bismuth niobate (BiNbO4) (C2/c), (010)-oriented surface, 11.2 Å thick film by LDA -> calculated Eg 2.65 eV; vs experiment: bulk BiNbO4 (phase not stated): band gap = 2.6 eV
Zr2PtPdGa2 (P-6m2), (11-20)-oriented surface, 8.9 Å thick film by r2SCAN -> calculated Eg 0.00 eV
V2Ni3 (Cmcm), (001)-oriented surface, 6.1 Å thick film by HSE06 -> calculated Eg 0.00 eV
Pt2Ni3Sn4 (P3m1), (11-20) surface, 8.3 Å film by PBEsol -> calculated Eg 0.00 eV
HfTi6Sn4 (R-3m), (10-11) surface, 14.3 Å film by HISS -> calculated Eg 0.00 eV
TiMoSe4 (Cm), 2D sheet, 4 ML by vdW-DF3-opt2 -> calculated Eg 0.00 eV
Au5Ag2In3 (C2/c), (001)-oriented surface, 10.3 Å thick film by HSE06 -> calculated Eg 0.00 eV
Nb6Mo5Al (Immm), (001)-oriented surface, 20.3 Å thick film by optB88-vdW -> calculated Eg 0.00 eV
TaMoS3Se (Cm), sheet, 2 layers by MVS -> calculated Eg 0.00 eV
VMo11, film, in (001) orientation,, thickness ≈ 13 Å, indexed as {110} in the underlying cubic cell by SCAN+rVV10 -> calculated Eg 0.00 eV
NbPd, film, in (100) orientation,, about 9 Å thick, orientation given in the ordered crystal's axes, with tantalum in place of the outermost niobium by HSEsol -> calculated Eg 0.00 eV
Hf2PtS3Se3 (Cm) by HSE06+D3 -> calculated Eg 1.46 eV
Cu2SiS3 (Cmc21), (100) surface, 16.2 Å film by HSE06 -> calculated Eg 2.70 eV; vs experiment: bulk Cu2SiS3 (Cc): band gap = 2.56 eV (powder)
YScIn4N6 (C2/m) by HSE06 -> calculated Eg 1.57 eV
ordered Mg0.8Zn0.2In (P-1) by HSE06 -> calculated Eg 0.00 eV
ZrTi4Mn (C2/m), (010) surface, 8.9 Å film by HSE06 -> calculated Eg 0.00 eV
beta-Na2ThF6, (10-10)-oriented surface, 20.7 Å thick film by HSE06 -> calculated Eg 8.56 eV
IrSnSe (P21/c), (001)-oriented surface, 8.9 Å thick film by N12-SX -> calculated Eg 0.00 eV
Ir2Al8Ge (C2/m) by HSE06 -> calculated Eg 0.00 eV
Na6CdGe2 (C2/m), (010)-oriented surface, 5.2 Å thick film by r²SCAN+SOC -> calculated Eg 0.00 eV
YAg2Al (Fm-3m), (110)-oriented surface, 7.1 Å thick film by r2SCAN -> calculated Eg 0.00 eV
Ca2ZnNSb (P4/mmm) by HSE06 -> calculated Eg 0.00 eV
BaGe2 (P6/mmm) by HISS+SOC -> calculated Eg 0.00 eV; vs experiment: BaGe2 (orthorhombic, Pnma): band gap = 1.0 eV
Ti7Cr6 (R-3m) by HSE06 -> calculated Eg 0.00 eV
Pd2SnSe3 (P-3m1), (0001)-oriented surface, 5.0 Å thick film by HSE06 -> calculated Eg 0.00 eV
Hg2MgO3 (Cmc21) by HSE06 -> calculated Eg 0.90 eV
AgTlI2 (I4/mcm), (100)-oriented surface, 8.2 Å thick film by HSE06 -> calculated Eg 2.53 eV
NbCuAl (I4mm), (100) surface, 4.3 Å film by BEEF-vdW -> calculated Eg 0.00 eV
PbGaF5 (C2/c) by HSE06 -> calculated Eg 5.72 eV
BaCaSi (Pnma) by PBEsol (remark: doubtful: the gap is so narrow that the bands may be crossed or inverted) -> calculated Eg 0.11 eV
Pt3AgO6 (Cmmm) by rSCAN -> calculated Eg 0.00 eV
Ga2BN2P (Imm2), (100) surface, 9.6 Å film by HSE06 -> calculated Eg 2.56 eV